Benchmark for KSmP2S7 (P21/c)

Volume: calculated: r²SCAN 24.81 Å³/atom | measured: 24.03 Å³/atom (diffraction)